Se1 Sn1 (Cmc21, no. 36) was studied in DFT-HSE06, where its theoretical band-gap energy equals 1.1 eV. Experimentally, Se1 Sn1 (orthorhombic (GeS-type, Pnma)) has a band gap of 0.89 eV (single crystal, 300 K, optical absorption).
Within DFT-HSE06, MgHf2N2S2 (R-3m) is found to have a theoretical band-gap energy of 2.5 eV.